First-principles data

BC8 C, (110) in-plane biaxial strain of -1.2% by SCC-DFTB (tight binding) => volume 5.5 Å³/atom [observed: unstrained C (Fd-3m): volume = 5.67 Å³/atom (303 K, diffraction)]
Ta2MnB2 (P4/mbm) by GGA-PBE => calculated gap between filled and empty bands at the mesh's k-points, which can be wider than the band gap (0 if under 0.1 eV) 0.00 eV
MgGeO2 (Cmc21) by vdW-DF-cx => electron effective mass 0.42 m_e
TiSn2S6, 2D sheet, in-plane ε_xx = ε_yy = +2.25% by GGA-PBEsol => electron affinity 6.00 eV
GaAlPAs (Pmm2), (001) in-plane biaxial strain of -0.5% by GGA-PBEsol => longest distance from P to its first shell of neighbours 2.376 Å, strain normal to the (001) plane 0.481 %
CdZnTe2 (P3m1) by PET-OMat-S (machine-learned potential) => energy relative to the P-4m2 structure 10.23 meV/atom
Mo4S3Te5 (Pm), +3% biaxial strain in (001), no Poisson relaxation by PBE+D3(BJ) => mean in-plane stress, positive in tension 5.153 GPa
GaB5N4P2 (Amm2) by PBE+D3(BJ) => lattice constant a 6.724 Å, lattice constant b 2.826 Å, lattice constant c 15.15 Å, density 2.789 g/cm³, mean distance to the nearest neighbour 1.561 Å
TiSnTe4, 2D sheet by PBE+SOC => density of states within about 0.2 eV of the Fermi level 0.477 states/eV per atom
ZrSi2N4 (I-42d) by SevenNet-0 (machine-learned potential) => volume 10.8 Å³/atom
Ti6GaBSb (P-6), at 4 GPa by GGA-PBE => change in volume -2.909 %
LiAg7O4 (C2/m) by GGA-PBEsol => lattice constant a 6.384 Å, lattice constant b 6.795 Å, lattice constant c 9.134 Å, density 6.925 g/cm³, mean distance to the nearest neighbour 1.973 Å, β of the conventional cell 90.82 °
SnPtSe4 (P2/m) by PBE+D3(BJ) => formation energy -0.39 eV/atom
W4GaAlC2 (P-6m2) by GGA-PBEsol => volume 13.1 Å³/atom
AuCuO (Cmme), external pressure of 1.5 GPa by DFT-LDA (remark: doubtful: the gap is so narrow that the bands may be inverted) => electron effective mass 0.70 m_e
BaAl2SnO6 (R32) by GGA-PBE => formation energy -2.26 eV/atom